DFT results

With HSE06@PBE, we obtain for the (001) surface of InGaAlN3 (P21) (14.7 Å film) a calculated E_g^dir of 2.820 eV.
With DFT-HSE06, we obtain for PbSnTe₂ (P4/mmm, #123) a calculated E_g^dir of 0.311 eV.
With PBE0@PBE, we obtain for Cd₂SeTe (P3m1, #156) a calculated E_g^dir of 1.577 eV.
Calculations on Ti₄N₄Cl₃Br (Fmm2, #42) with PBE+D3(BJ) yield a calculated E_g^dir of 0.599 eV.
Experiment gives bulk GeO2 (rutile, P42/mnm) a band gap of 4.68 eV (10 K, optical absorption). With HSE06@PBE, we obtain for a (101)-oriented surface of rutile germanium(IV) oxide (P4₂/mnm, #136) (film thickness 9.7 Å) a calculated E_g^dir of 3.414 eV.
Calculations on the (010) surface of In3Al2GaN6 (Cm) (10.0 Å film) with PBE0@PBE yield a calculated E_g^dir of 2.525 eV.
Calculations on a (100)-oriented surface of Si₅C₃Ge₂ (C2, #5) (film thickness 7.6 Å) with DFT-PBE (remark: doubtful: the gap is so narrow that the bands may be crossed or inverted) yield a calculated E_g^dir of 0.287 eV.
With HSE06@PBE, we obtain for InGaPAs (Pmn2₁, #31) a calculated E_g^dir of 0.929 eV.
With DFT-r2SCAN, we obtain for the (110) surface of ZrPtGe (F-43m) (8.7 Å film) (remark: doubtful: the gap is so narrow that the bands may be crossed or inverted) a calculated E_g^dir of 0.212 eV.
With PBE0@PBE, we obtain for a sheet of PbSnBr4 (C2/m) (2 layers) a calculated E_g^dir of 3.957 eV.
In the lab, Si0.2Ge0.8 (hexagonal (lonsdaleite, 2H) random alloy, P63/mmc) shows a band gap of 0.57 eV (nanostructure, 4 K, photoluminescence). With HSE06@PBE, we obtain for Ge₄Si (C2/m, #12) a calculated E_g^dir of 0.846 eV.
Calculations on In₄Se₃S (Cm, #8) with HSE06@PBE yield a calculated E_g^dir of 0.999 eV.
Calculations on a two-dimensional structure of platinum disulphide (P3̄m1, #164) (2-layer stack) with DFT-PBEsol yield a calculated E_g^dir of 1.204 eV.
In experiments on bulk Al2O3 (α, R-3c), the band gap is 8.7 eV (single crystal). With HSE06@PBE, we obtain for the (100) surface of θ-Al2O3 (C2/m) (22.7 Å film) a calculated E_g^dir of 6.551 eV.
With DFT-PBEsol, we obtain for a (110)-oriented surface of half-Heusler titanium cobalt antimonide (film thickness 12.5 Å) a calculated E_g^dir of 0.275 eV.
Calculations on the (100) surface of In2AlSb3 (I-4m2) (9.1 Å film) with PBE+D3(BJ) yield a calculated E_g^dir of 0.919 eV.